Pd6CrV (P4/mmm)
functional: DFT (r2SCAN)
shear modulus: 65.9 GPa
Young's modulus: 176 GPa
Poisson ratio: 0.33
density: 10.5 g/cm³
hydrostatic bulk modulus: 174 GPa
universal anisotropy index: 1.6

WCoTeO6 (P2_12_12)
functional: r2SCAN+U+rVV10
shear modulus: 35.0 GPa
Young's modulus: 90.8 GPa
Poisson ratio: 0.30
density: 6.72 g/cm³
hydrostatic bulk modulus: 68.8 GPa
universal anisotropy index: 1.6

W4V5Nb2 (P-1)
functional: DFT (r2SCAN)
shear modulus: 65.9 GPa
Young's modulus: 180 GPa
Poisson ratio: 0.37
density: 11.8 g/cm³
hydrostatic bulk modulus: 228 GPa
universal anisotropy index: 0.48

InMg3Sc4 (R-3m)
functional: DFT (r2SCAN)
shear modulus: 35.7 GPa
Young's modulus: 88.7 GPa
Poisson ratio: 0.24
density: 3.34 g/cm³
hydrostatic bulk modulus: 57.7 GPa
universal anisotropy index: 3.4

Sc2SiO4(CO3) (P-1)
functional: DFT (r2SCAN)
shear modulus: 73.7 GPa
Young's modulus: 190 GPa
Poisson ratio: 0.29
density: 3.62 g/cm³
hydrostatic bulk modulus: 150 GPa
universal anisotropy index: 0.46

ZnMgScY (P4mm)
functional: DFT (r2SCAN)
shear modulus: 32.2 GPa
Young's modulus: 81.3 GPa
Poisson ratio: 0.26
density: 4.04 g/cm³
hydrostatic bulk modulus: 56.5 GPa
universal anisotropy index: 2.0

HfSiTe4 (Cmc2_1)
functional: r2SCAN+rVV10
shear modulus: 21.8 GPa
Young's modulus: 52.8 GPa
Poisson ratio: 0.21
density: 6.84 g/cm³
hydrostatic bulk modulus: 26.9 GPa
universal anisotropy index: 1.1

VPt12Zn3 (P4/mmm)
functional: DFT (r2SCAN)
shear modulus: 90.0 GPa
Young's modulus: 240 GPa
Poisson ratio: 0.33
density: 18.2 g/cm³
hydrostatic bulk modulus: 241 GPa
universal anisotropy index: 0.36

VTi4S8 (R-3m)
functional: DFT (r2SCAN)
shear modulus: 47.1 GPa
Young's modulus: 113 GPa
Poisson ratio: 0.20
density: 3.47 g/cm³
hydrostatic bulk modulus: 59.7 GPa
universal anisotropy index: 0.55

NbTaCAs (P-6m2)
functional: DFT (r2SCAN)
shear modulus: 135 GPa
Young's modulus: 337 GPa
Poisson ratio: 0.25
density: 10.5 g/cm³
hydrostatic bulk modulus: 223 GPa
universal anisotropy index: 0.29

Au3AgCa4 (Pmm2)
functional: DFT (r2SCAN)
shear modulus: 19.0 GPa
Young's modulus: 50.4 GPa
Poisson ratio: 0.33
density: 6.98 g/cm³
hydrostatic bulk modulus: 48.2 GPa
universal anisotropy index: 0.46

Sr3PdPt6B2 (R-3m)
functional: DFT (r2SCAN)
shear modulus: 60.3 GPa
Young's modulus: 157 GPa
Poisson ratio: 0.30
density: 12.4 g/cm³
hydrostatic bulk modulus: 131 GPa
universal anisotropy index: 0.42

ThNBr (P4/nmm)
functional: r2SCAN+rVV10
shear modulus: 40.0 GPa
Young's modulus: 98.1 GPa
Poisson ratio: 0.23
density: 8.52 g/cm³
hydrostatic bulk modulus: 41.7 GPa
universal anisotropy index: 3.7

Pb2Cu7As6O24 (P-1)
functional: DFT (r2SCAN)
shear modulus: 40.1 GPa
Young's modulus: 105 GPa
Poisson ratio: 0.30
density: 5.77 g/cm³
hydrostatic bulk modulus: 87.3 GPa
universal anisotropy index: 0.44

BaHfS3 (Pnma)
functional: DFT (r2SCAN)
shear modulus: 39.1 GPa
Young's modulus: 101 GPa
Poisson ratio: 0.29
density: 5.55 g/cm³
hydrostatic bulk modulus: 79.7 GPa
universal anisotropy index: 0.20

TiBa5N4F2 (Amm2)
functional: DFT (r2SCAN)
shear modulus: 20.0 GPa
Young's modulus: 54.0 GPa
Poisson ratio: 0.35
density: 5.44 g/cm³
hydrostatic bulk modulus: 60.5 GPa
universal anisotropy index: 0.69

ilmenite-type lithium tantalate
functional: DFT (r2SCAN)
shear modulus: 40.0 GPa
Young's modulus: 105 GPa
Poisson ratio: 0.31
density: 7.01 g/cm³
hydrostatic bulk modulus: 84.5 GPa
universal anisotropy index: 3.9
measured: LiTaO3 (R3c): Young's modulus = 200 GPa (approximate value), bulk modulus = 124.6 GPa (single crystal, 298 K, constant E, Reuss value from measured single-crystal elastic constants); LiTaO3 (trigonal, R3c): shear modulus = 92.02 GPa (298 K, Hill average of measured adiabatic single-crystal elastic constants), Poisson's ratio = 0.207 (298 K, Hill average of measured adiabatic single-crystal elastic constants), density = 7.45 g/cm³ (single crystal, 298 K)

In4Mg4Sr5 (I4/m)
functional: DFT (r2SCAN)
shear modulus: 9.6 GPa
Young's modulus: 26.1 GPa
Poisson ratio: 0.35
density: 3.94 g/cm³
hydrostatic bulk modulus: 29.4 GPa
universal anisotropy index: 21

In2La2BaSe7 (Pbam)
functional: r2SCAN+rVV10
shear modulus: 28.0 GPa
Young's modulus: 71.4 GPa
Poisson ratio: 0.27
density: 6.01 g/cm³
hydrostatic bulk modulus: 52.1 GPa
universal anisotropy index: 0.12

RuMn5V4 (P4/mmm)
functional: DFT (r2SCAN)
shear modulus: 76.2 GPa
Young's modulus: 186 GPa
Poisson ratio: 0.22
density: 7.20 g/cm³
hydrostatic bulk modulus: 110 GPa
universal anisotropy index: 0.09

CrB-type tantalum monoboride
functional: DFT (r2SCAN)
shear modulus: 228 GPa
Young's modulus: 547 GPa
Poisson ratio: 0.20
density: 14.2 g/cm³
hydrostatic bulk modulus: 301 GPa
universal anisotropy index: 0.10
measured: density = 14.29 g/cm³ (orthorhombic, X-ray density), bulk modulus = 302 GPa (compression measurement)

Sn8RhSr2 (P4/mmm)
functional: DFT (r2SCAN)
shear modulus: 30.5 GPa
Young's modulus: 77.5 GPa
Poisson ratio: 0.27
density: 7.05 g/cm³
hydrostatic bulk modulus: 56.3 GPa
universal anisotropy index: 0.06

TaNbP2 (Imm2)
functional: DFT (r2SCAN)
shear modulus: 122 GPa
Young's modulus: 306 GPa
Poisson ratio: 0.25
density: 8.80 g/cm³
hydrostatic bulk modulus: 203 GPa
universal anisotropy index: 0.34

Co6Mn5Ge (Immm)
functional: DFT (r2SCAN)
shear modulus: 122 GPa
Young's modulus: 305 GPa
Poisson ratio: 0.25
density: 8.45 g/cm³
hydrostatic bulk modulus: 207 GPa
universal anisotropy index: 0.54

filled skutterudite Fe4NdP12
functional: DFT (r2SCAN)
shear modulus: 129 GPa
Young's modulus: 308 GPa
Poisson ratio: 0.19
density: 5.20 g/cm³
hydrostatic bulk modulus: 165 GPa
universal anisotropy index: 0.01

RuFe4Nb (F-43m)
functional: DFT (r2SCAN)
shear modulus: 95.3 GPa
Young's modulus: 245 GPa
Poisson ratio: 0.28
density: 8.77 g/cm³
hydrostatic bulk modulus: 189 GPa
universal anisotropy index: 0.01

Y2GeS (R-3m)
functional: DFT (r2SCAN)
shear modulus: 47.8 GPa
Young's modulus: 118 GPa
Poisson ratio: 0.24
density: 4.97 g/cm³
hydrostatic bulk modulus: 74.6 GPa
universal anisotropy index: 0.54

GaWTi2 (P4/mmm)
functional: DFT (r2SCAN)
shear modulus: 78.3 GPa
Young's modulus: 202 GPa
Poisson ratio: 0.29
density: 9.18 g/cm³
hydrostatic bulk modulus: 159 GPa
universal anisotropy index: 0.11

Ba2Au3Ga4Sn (P-4m2)
functional: DFT (r2SCAN)
shear modulus: 24.8 GPa
Young's modulus: 66.0 GPa
Poisson ratio: 0.33
density: 8.94 g/cm³
hydrostatic bulk modulus: 65.0 GPa
universal anisotropy index: 0.21

Zn3Se2S (Cc)
functional: DFT (r2SCAN)
shear modulus: 31.9 GPa
Young's modulus: 82.9 GPa
Poisson ratio: 0.30
density: 4.94 g/cm³
hydrostatic bulk modulus: 69.2 GPa
universal anisotropy index: 0.83

inverse perovskite SnYb3O
functional: DFT (r2SCAN)
shear modulus: 52.5 GPa
Young's modulus: 126 GPa
Poisson ratio: 0.20
density: 10.1 g/cm³
hydrostatic bulk modulus: 69.9 GPa
universal anisotropy index: 0.01

Ga4BaO7 (Pmn2_1)
functional: DFT (r2SCAN)
shear modulus: 27.2 GPa
Young's modulus: 67.0 GPa
Poisson ratio: 0.23
density: 5.13 g/cm³
hydrostatic bulk modulus: 41.5 GPa
universal anisotropy index: 0.22